crystal  space group  functional  volume [A^3/atom]  experimental value
rhombohedral BBO  R3c  r²SCAN  13.8  volume = 13.72 Å³/atom (298 K, diffraction)
FeScTiO5  P21/c  r²SCAN+U  11.0  -
hexagonal ordered Sn$_{0.25}$Si$_{0.75}$  P6$_3$/mmc  r²SCAN  23.5  -
trigonal Bi$_2$Cu$_2$Se$_5$  P$\bar{3}$m1  r²SCAN+rVV10  24.8  -
monoclinic Sr$_2$BiFeO$_6$  P2$_1$/m  r²SCAN+U  13.3  -
tetragonal MnPt$_2$  I4$_1$/amd  r²SCAN  14.9  -
BaZnSbTe4  Pnnm  r²SCAN+rVV10  37.3  -
tetragonal barium disilicide  P4$_2$/nmc  LAK  37.8  BaSi2 (P-3m1): volume = 25.20 Å³/atom (diffraction)
triclinic LiLa$_2$Cr$_3$O$_6$(CO$_3$)$_2$  P$\bar{1}$  r²SCAN  11.3  -
tetragonal MnTiO$_4$  I4$_1$md  r²SCAN  9.8  -
Rh2Si3Bi  P21/m  r²SCAN  17.4  -
orthorhombic Ni$_4$Pd  Immm  r²SCAN+rVV10  11.4  -
tetragonal ordered K$_{0.5}$Na$_{0.5}$RuO$_3$  P4/mmm  r²SCAN  11.4  -
cubic TiCuSb  F$\bar{4}$3m  r²SCAN+rVV10  18.6  -
YFeAsO6  P312  r²SCAN+U+rVV10  11.0  -
Al2MoO5  C2/m  r²SCAN  10.9  -
orthorhombic CeMgScN$_3$  Imm2  r²SCAN  13.0  -
NbNiAs  Pnma  PBEsol  13.9  -
monoclinic VCr$_3$Ni$_3$  P2$_1$/m  r²SCAN  11.8  -
rhombohedral CuFe(BO$_3$)$_2$  R$\bar{3}$  r²SCANh  8.6  -
rhombohedral Ga$_2$WN$_4$  R$\bar{3}$  r²SCAN+rVV10  13.6  -
Ca3Sc  P-3  r²SCAN  38.3  -
BaAlRhO4  Pmmn  r²SCAN  13.4  -
monoclinic Sc$_8$Ti$_{10}$N$_{21}$  C2/m  r²SCAN  11.1  -
CaSO4  R3m  r²SCAN  17.2  CaSO4 (Cmcm): volume = 12.73 Å³/atom (diffraction)
tetragonal YMnSi  P4/nmm  r²SCAN  19.3  -
CuTaO3  R-3c  r²SCAN+rVV10  10.9  -
monoclinic vanadium dioxyfluoride  C2  r²SCAN  11.7  -
monoclinic FePTe  P2$_1$/c  r²SCAN  16.6  -
tetragonal Nb$_3$C$_3$Sb  P4/mmm  r²SCAN  14.0  -
hexagonal chromium(III) fluoride  P6$_3$22  r²SCAN+U+rVV10  10.8  -
Bi2CoO5  C2/m  r²SCAN+U+rVV10  12.6  -